First-principles data

We ran DFT-PBE on Lu3CuS3Te2 (space group P-62m) (-1.5% equibiaxial strain in (10-10)) and found that its lattice parameter c is 4.236 Å, its mass per unit volume is 4.822 g/cc, its mean nearest-neighbour (NN) spacing is 2.475 Å, its shortest bond length from Te to its first coordination sphere is 2.933 Å, its largest Te–ligand distance in the first coordination shell is 2.947 Å and its (10-10) out-of-plane strain is 1.786 %.

We ran DFT-PBEsol on double perovskite La2CrFeO6 (space group R-3) (uniaxial strain ε = +3% along [1-100]) and found that its lattice parameter c is 13.18 Å, its mass per unit volume is 6.828 g/cc, its mean nearest-neighbour (NN) spacing is 2.037 Å, its shortest bond length from Cr to its first coordination sphere is 1.927 Å, its largest Cr–ligand distance in the first coordination shell is 1.951 Å and its average strain perpendicular to the loading direction is -0.947 %.

Experiment gives unstrained SiO2 (rutile type, P42/mnm) a = 4.18, c = 2.668 Å (single crystal, single-crystal XRD). Experiment gives unstrained SiO2 (stishovite, P42/mnm) a density of 4.28 g/cm³ (298 K, crystallographic). We ran DFT-PBEsol on stishovite (SiO2) (space group P42/mnm) (uniaxial strain ε = +1.5% along [100]) and found that its lattice parameter c is 2.677 Å, its mass per unit volume is 4.199 g/cc, its mean nearest-neighbour (NN) spacing is 1.767 Å, its shortest bond length from O to its first coordination sphere is 1.767 Å, its largest O–ligand distance in the first coordination shell is 1.826 Å and its average strain perpendicular to the loading direction is -0.412 %.

We ran DFT-PBE on ordered Ba0.5Sr0.5F2 (space group P4/mmm) (+1% equibiaxial strain in (100)) and found that its lattice parameter c is 6.168 Å, its mass per unit volume is 4.423 g/cc, its mean nearest-neighbour (NN) spacing is 2.600 Å, its shortest bond length from Ba to its first coordination sphere is 2.680 Å, its largest Ba–ligand distance in the first coordination shell is 2.702 Å and its (100) out-of-plane strain is -0.912 %.

In the lab, unstrained NbPd3 (I4/mmm) shows a = 3.87, c = 7.96 Å (diffraction). When alpha-NbPd3 (-0.8% equibiaxial strain in (100)) is calculated with DFT-r2SCAN, the lattice parameter c is 7.965 Å, the mass per unit volume is 11.25 g/cc, the mean nearest-neighbour (NN) spacing is 2.764 Å, the shortest bond length from Nb to its first coordination sphere is 2.764 Å, the largest Nb–ligand distance in the first coordination shell is 2.807 Å and the (100) out-of-plane strain is 1.029 %.

When ordered Si0.5Ge0.25Sn0.25 (space group R3m) (-1.5% equibiaxial strain in (10-10)) is calculated with DFT-PBE, the lattice parameter c is 20.03 Å, the mass per unit volume is 4.229 g/cc, the mean nearest-neighbour (NN) spacing is 2.455 Å, the shortest bond length from Ge to its first coordination sphere is 2.397 Å, the largest Ge–ligand distance in the first coordination shell is 2.577 Å and the (10-10) out-of-plane strain is 0.897 %.

We ran DFT-r2SCAN on NbOsO4 (space group Cmmm) (uniaxial strain ε = +2% along [100]) (remark: doubtful) and found that its lattice parameter c is 2.830 Å.

When FeCoAl2As2 (space group R-3m) (-1% equibiaxial strain in (11-20)) is calculated with DFT-PBE, the lattice parameter c is 20.89 Å, the mass per unit volume is 5.923 g/cc, the mean nearest-neighbour (NN) spacing is 2.404 Å, the shortest bond length from Co to its first coordination sphere is 2.385 Å, the largest Co–ligand distance in the first coordination shell is 2.413 Å and the (11-20) out-of-plane strain is 0.976 %.